Formula & Space group & System & experiment & Method & Remark & Result \\
\hline
rock salt tin antimonide & #225 & - & SnSb (rhombohedral, incommensurately modulated superlattice, R-3m): Debye temperature = 208 K (calorimetric, specific heat) & DFT (PBE) & - & elastic constant C44 15.05 GPa; Poisson's ratio ν_H in the Hill approximation 0.286; polycrystalline longitudinal sound velocity 3.554 km/s; polycrystalline shear wave velocity 1.944 km/s; elastic Debye temperature θ_D 208.5 K \\
Cd2InAl3O8 & Cm & +3% biaxial strain in the (001) plane & - & DFT (PBEsol) & - & effective mass of electrons 0.25 m₀ \\
hexagonal TaNbN2 & #187 & - & - & DFT (PBE) & - & heat of formation -1.4 eV per atom \\
rhombohedral BFO & #161 & - & - & PET-OMat-S (machine-learned potential) & not the ground state & relative energy vs. the C2/m polymorph -18.29 meV/atom \\
tetragonal InGa2P3 & #119 & - & - & DFT (PBEsol) & - & bulk modulus B_0 78 GPa \\
rhombohedral yttrium indate & #155 & - & YInO3 (P63cm): volume = 13.86 Å³/atom (diffraction) & DFT (PBE) & - & cell volume per atom 14 Å3/atom \\
monoclinic magnesium metagermanate & #12 & (001) biaxial strain, ε = +3% & unstrained MgGeO3 (C2/c): volume = 10.88 Å³/atom (293 K, diffraction) & DFT (PBEsol) & - & cell volume per atom 10 Å3/atom \\
hexagonal RbK2Ni3F9 & #194 & - & - & PBE+U & - & magnetization M 0.0 μB/atom \\
NbSe2 & - & sheet & - & DFT-LDA & - & lowest ω_opt(Γ) (< 0 if imaginary) 130.6 cm-1 \\
cubic chromium diselenide & #227 & - & - & rev-vdW-DF2 & - & cell volume per atom 20 Å3/atom \\
rock-salt HfN & Fm-3m & - & volume = 11.53 Å³/atom (diffraction) & DFT (PBE) & - & cell volume per atom 12 Å3/atom \\
orthorhombic Tl2OsCl3Br3 & #42 & (001) biaxial strain, ε = +2.4% & - & DFT (PBEsol) & - & distance from Os to its farthest first-shell neighbor 2.470 angstrom; out-of-plane strain ε_⊥ for the (001) orientation -2.857 % \\
Be12Ti & I4/mmm & - & - & LAK & - & DOS within ~0.4 eV of E_F 0.200 states/eV per atom \\
orthorhombic Ta3NbS8 & #44 & - & - & DFT-LDA & - & heat of formation -1.4 eV per atom \\
cadmium(II) iodide & - & freestanding sheet, biaxial in-plane strain ε = +1% & - & GLLB-SC & - & calculated lowest direct band-gap energy E_dir 4.118 eV \\
rhombohedral Zn2GeHfO6 & #146 & (0001) biaxial strain, ε = -0.8% & - & DFT (PBEsol) & - & E_strain 1.931 meV/atom; mean in-plane stress σ_∥ (positive = tensile) -3.249 GPa \\